DFT results

MgWNi6 (No. 123) was studied in DFT (r2SCAN), where its volume equals 12 Å³ per atom.
Within DFT (r2SCAN), SrCu3Mn4O12 (No. 204) is found to have a volume of 9 Å³ per atom.
Within DFT (r2SCAN), Ca3BeSiN4 (C2) is found to have a volume of 12 Å³ per atom.
Within DFT (r2SCAN), CsCuNiF6 (No. 74) is found to have a volume of 15 Å³ per atom.
NaMn2F6 (R3) was studied in r2SCAN+U, where its volume equals 13 Å³ per atom.
UOs3Si2 (No. 191) was studied in DFT (r2SCAN), where its volume equals 16 Å³ per atom.
P2NH3S2 (No. 8) was studied in r2SCAN+D4, where its volume equals 16 Å³ per atom.
Within HSEsol, Y4Ge2BrCl3 (P3m1) is found to have a volume of 27 Å³ per atom.
Within r2SCAN+rVV10, Ca3Cr2O4Br2 (I4/mmm) is found to have a volume of 16 Å³ per atom.
Within DFT (r2SCAN), Ag4MoO4 (No. 216) is found to have a volume of 20 Å³ per atom.
Cs2CuAuSe6 (No. 5) was studied in r2SCAN+rVV10, where its volume equals 30 Å³ per atom.
NaBaFe2O6 (No. 1) was studied in DFT (r2SCAN), where its volume equals 12 Å³ per atom.
Cu3Fe5S8 (No. 26) was studied in DFT (r2SCAN), where its volume equals 18 Å³ per atom.
silver metavanadate (No. 80) was studied in r2SCAN+U, where its volume equals 12 Å³ per atom. When AgVO3 (C2/c) is measured, the volume is 14.08 Å³/atom (diffraction).
Within r2SCAN+rVV10, CrCl2·2H2O (No. 12) is found to have a volume of 12 Å³ per atom.
Within DFT (r2SCAN), ScZrNi2Sn2 (R3m) is found to have a volume of 19 Å³ per atom.
Within hybrid DFT (HSE06), NaTl3Te4 (No. 97) is found to have a volume of 33 Å³ per atom.
SrAlSiH (No. 156) was studied in hybrid DFT (HSE06), where its volume equals 19 Å³ per atom.
Within DFT (PBE), LiCa2N3 (No. 194) is found to have a volume of 14 Å³ per atom.
SiOS (No. 36) was studied in r2SCAN+D4, where its volume equals 18 Å³ per atom.
Within r2SCAN+rVV10, CsK2Zn3As3 (No. 193) is found to have a volume of 27 Å³ per atom.
Within DFT (PBE), wolframite-type MgWO4 (P2/c) (no spin) is found to have a volume of 11 Å³ per atom. In experiments on MgWO4 (P2/c), the volume is 11.00 Å³/atom (diffraction).
Within r2SCAN+U, Li3Mg2Cr3O8 (No. 22) is found to have a volume of 9 Å³ per atom.
WOCl3 (P42/n) was studied in r2SCAN+rVV10, where its volume equals 22 Å³ per atom.